r²SCAN gives CrAl3C3 (space group P63/mmc) a theoretical minimum direct band gap of 1.18 eV.

HSE predicts that CaGe2O5 (space group Pbam) has a theoretical minimum direct band gap of 4.88 eV.

HSE predicts that Sn₃ZrO₈ (space group P4̄2₁m, #113) has a theoretical minimum direct band gap of 3.10 eV and a bandgap calculated with spin–orbit coupling (SOC) of 3.11 eV.

HSE predicts that HgBe4Te5 (space group I-4) has a theoretical minimum direct band gap of 2.97 eV and a bandgap calculated with spin–orbit coupling (SOC) of 2.24 eV.

HSE gives LiP₃H₂ (space group P2₁/c, #14) a theoretical minimum direct band gap of 2.44 eV.

HSE predicts that Cu₂Pb₄Sr₃S₈ (space group P1̄, #2) has a theoretical minimum direct band gap of 1.78 eV.

HSE gives MgAg₂GeO₄ (space group I4̄, #82) a theoretical minimum direct band gap of 2.19 eV.

HSE predicts that InMg₂NaTe₄ (space group Pmn2₁, #31) has a theoretical minimum direct band gap of 2.69 eV and a bandgap calculated with spin–orbit coupling (SOC) of 2.41 eV.

r2SCAN+rVV10 predicts that Mg₁₈GeSe₆S₁₃ (space group R3, #146) has a theoretical minimum direct band gap of 3.00 eV.

HSE predicts that Mg₂SrN₂ (space group P6₃/mmc, #194) has a theoretical minimum direct band gap of 2.58 eV, a mass density of 3.84 g/cm^3 and a formation energy with respect to competing phases of 23 meV atom⁻¹.

HSE predicts that Al₂MgCaTe₂S₃ (space group P3m1, #156) has a theoretical minimum direct band gap of 3.75 eV.

HSE gives PtSO4 (space group Pccm) a theoretical minimum direct band gap of 3.14 eV.

HSE gives Mo₂SiS₆ (space group Cmm2, #35) a theoretical minimum direct band gap of 2.39 eV and a bandgap calculated with spin–orbit coupling (SOC) of 2.29 eV.

HSE predicts that chalcopyrite AlAgS₂ has a theoretical minimum direct band gap of 3.19 eV. Experiment gives AlAgS2 (I-42d) a band gap of 3.13 eV (chalcopyrite).

HSE predicts that yttrium gallium garnet (Ga₅Y₃O₁₂) has a theoretical minimum direct band gap of 5.36 eV, a bandgap calculated with spin–orbit coupling (SOC) of 5.35 eV, a mass density of 5.79 g/cm^3 and a formation energy with respect to competing phases of -49 meV atom⁻¹. Experiment gives it an optical gap of 5.93 eV (8 K, host exciton peak), a band gap of 6.6 eV (garnet, 298 K) and a density of 5.73 g/cm³ (garnet).

HSE gives Be₂MgF₆ (space group Ibam, #72) a theoretical minimum direct band gap of 9.70 eV, a mass density of 2.14 g/cm^3 and a formation energy with respect to competing phases of 37 meV atom⁻¹.

HSE predicts that BaSi (space group P2₁2₁2₁, #19) has a theoretical minimum direct band gap of 0.43 eV and a bandgap calculated with spin–orbit coupling (SOC) of 0.35 eV.

HSE gives ThBeO₃ (space group Pm3̄m, #221) a theoretical minimum direct band gap of 4.02 eV and a bandgap calculated with spin–orbit coupling (SOC) of 3.86 eV.

HSE predicts that IrLaRb₃O₆ (space group P6₃/mmc, #194) has a theoretical minimum direct band gap of 2.06 eV.

r2SCAN+U gives AlNiLa₃O₇ (space group P6₃, #173) a theoretical minimum direct band gap of 3.55 eV.

HSE predicts that BaGa12O19 (space group P63mc) has a theoretical minimum direct band gap of 4.14 eV, a bandgap calculated with spin–orbit coupling (SOC) of 4.10 eV, a mass density of 6.31 g/cm^3 and a formation energy with respect to competing phases of 11 meV atom⁻¹.

HSE predicts that Ba8Ru7O24 (space group P3m1) has a theoretical minimum direct band gap of 0.97 eV.

HSE predicts that BiGeSe₂I (space group P6₃mc, #186) has a theoretical minimum direct band gap of 1.65 eV.

r²SCAN predicts that K11Pt4(HSO3)4(SO3)4Br2Cl7 (space group P1) has a theoretical minimum direct band gap of 1.21 eV.